Simulation summary

ZrCuSiAs-type AsLaOZn (P4/nmm) (temperature: 300) was studied in HSE, where its κ_ph at room temperature along the most thermally conductive direction, from the BTE at the HSE06 level equals 7.62 W/m-K, its mean phonon thermal conductivity κ_ph at room temperature for isotopically pure material (Boltzmann transport, HSE06) equals 6.11 W/m-K, its τ_4ph⁻¹/τ_tot⁻¹ for heat-carrying phonons at room temperature (HSE06, Boltzmann equation) equals 6.0 %, its thermal-conductivity-weighted median phonon mean free path at room temperature from HSE06 BTE calculations equals 20.2 nm, its HSE06 lattice thermal conductivity in the a direction at room temperature from the phonon BTE equals 7.62 W/m-K and its HSE06-BTE κ_l ∥ b at room temperature equals 7.62 W/m-K.
BeTe2Zn (R3m) (temperature: 300) was studied in HSE, where its κ_ph at room temperature along the most thermally conductive direction, from the BTE at the HSE06 level equals 22.66 W/m-K, its mean phonon thermal conductivity κ_ph at room temperature for isotopically pure material (Boltzmann transport, HSE06) equals 23.27 W/m-K, its τ_4ph⁻¹/τ_tot⁻¹ for heat-carrying phonons at room temperature (HSE06, Boltzmann equation) equals 11.3 %, its thermal-conductivity-weighted median phonon mean free path at room temperature from HSE06 BTE calculations equals 206.1 nm, its HSE06 lattice thermal conductivity in the a direction at room temperature from the phonon BTE equals 22.66 W/m-K and its HSE06-BTE κ_l ∥ b at room temperature equals 22.66 W/m-K.
S2Sn (Fd-3m) (temperature: 300) was studied in HSE, where its κ_ph at room temperature along the most thermally conductive direction, from the BTE at the HSE06 level equals 6.41 W/m-K, its mean phonon thermal conductivity κ_ph at room temperature for isotopically pure material (Boltzmann transport, HSE06) equals 6.53 W/m-K, its τ_4ph⁻¹/τ_tot⁻¹ for heat-carrying phonons at room temperature (HSE06, Boltzmann equation) equals 4.0 %, its thermal-conductivity-weighted median phonon mean free path at room temperature from HSE06 BTE calculations equals 113.3 nm, its HSE06 lattice thermal conductivity in the a direction at room temperature from the phonon BTE equals 6.41 W/m-K and its HSE06-BTE κ_l ∥ b at room temperature equals 6.41 W/m-K. Experiment gives S2Sn (P-3m1) a thermal conductivity of 3.45 W/(m K) (nanostructure, 16 nm, in the basal plane, 295 K, microfabricated thermoelectric measurement platform).
LiLuF4 (I41/a) (temperature: 300) was studied in HSE, where its κ_ph at room temperature along the most thermally conductive direction, from the BTE at the HSE06 level equals 5.45 W/m-K, its mean phonon thermal conductivity κ_ph at room temperature for isotopically pure material (Boltzmann transport, HSE06) equals 4.80 W/m-K, its τ_4ph⁻¹/τ_tot⁻¹ for heat-carrying phonons at room temperature (HSE06, Boltzmann equation) equals 6.0 %, its thermal-conductivity-weighted median phonon mean free path at room temperature from HSE06 BTE calculations equals 34.5 nm, its HSE06 lattice thermal conductivity in the a direction at room temperature from the phonon BTE equals 4.45 W/m-K and its HSE06-BTE κ_l ∥ b at room temperature equals 4.45 W/m-K. When LiLuF4 (I41/a) is measured, the thermal conductivity is 5 W/(m K) (in the basal plane, 300 K).
O2PtZn (P-4m2) (temperature: 300) was studied in HSE, where its κ_ph at room temperature along the most thermally conductive direction, from the BTE at the HSE06 level equals 50.56 W/m-K, its mean phonon thermal conductivity κ_ph at room temperature for isotopically pure material (Boltzmann transport, HSE06) equals 43.30 W/m-K, its τ_4ph⁻¹/τ_tot⁻¹ for heat-carrying phonons at room temperature (HSE06, Boltzmann equation) equals 7.5 %, its thermal-conductivity-weighted median phonon mean free path at room temperature from HSE06 BTE calculations equals 108.6 nm, its HSE06 lattice thermal conductivity in the a direction at room temperature from the phonon BTE equals 50.56 W/m-K and its HSE06-BTE κ_l ∥ b at room temperature equals 50.56 W/m-K.
Within HSE, HfO6Sn2 (P42/mnm) (temperature: 300) is found to have a κ_ph at room temperature along the most thermally conductive direction, from the BTE at the HSE06 level of 28.56 W/m-K, a mean phonon thermal conductivity κ_ph at room temperature for isotopically pure material (Boltzmann transport, HSE06) of 26.12 W/m-K, a τ_4ph⁻¹/τ_tot⁻¹ for heat-carrying phonons at room temperature (HSE06, Boltzmann equation) of 3.3 %, a thermal-conductivity-weighted median phonon mean free path at room temperature from HSE06 BTE calculations of 104.0 nm, a HSE06 lattice thermal conductivity in the a direction at room temperature from the phonon BTE of 23.83 W/m-K and a HSE06-BTE κ_l ∥ b at room temperature of 23.83 W/m-K.
AlB2O6Sc (R-3) (temperature: 300) was studied in HSE, where its κ_ph at room temperature along the most thermally conductive direction, from the BTE at the HSE06 level equals 21.84 W/m-K, its mean phonon thermal conductivity κ_ph at room temperature for isotopically pure material (Boltzmann transport, HSE06) equals 21.05 W/m-K, its τ_4ph⁻¹/τ_tot⁻¹ for heat-carrying phonons at room temperature (HSE06, Boltzmann equation) equals 3.1 %, its thermal-conductivity-weighted median phonon mean free path at room temperature from HSE06 BTE calculations equals 39.7 nm, its HSE06 lattice thermal conductivity in the a direction at room temperature from the phonon BTE equals 21.84 W/m-K and its HSE06-BTE κ_l ∥ b at room temperature equals 21.84 W/m-K.
rhombohedral LaAlO3 (R-3c) (temperature: 300) was studied in HSE, where its κ_ph at room temperature along the most thermally conductive direction, from the BTE at the HSE06 level equals 10.42 W/m-K, its mean phonon thermal conductivity κ_ph at room temperature for isotopically pure material (Boltzmann transport, HSE06) equals 8.90 W/m-K, its τ_4ph⁻¹/τ_tot⁻¹ for heat-carrying phonons at room temperature (HSE06, Boltzmann equation) equals 11.0 %, its thermal-conductivity-weighted median phonon mean free path at room temperature from HSE06 BTE calculations equals 3.9 nm, its HSE06 lattice thermal conductivity in the a direction at room temperature from the phonon BTE equals 8.13 W/m-K and its HSE06-BTE κ_l ∥ b at room temperature equals 8.13 W/m-K. Experimentally, it has a thermal conductivity of 11.5 W/(m K) (295 K, dc heated bar).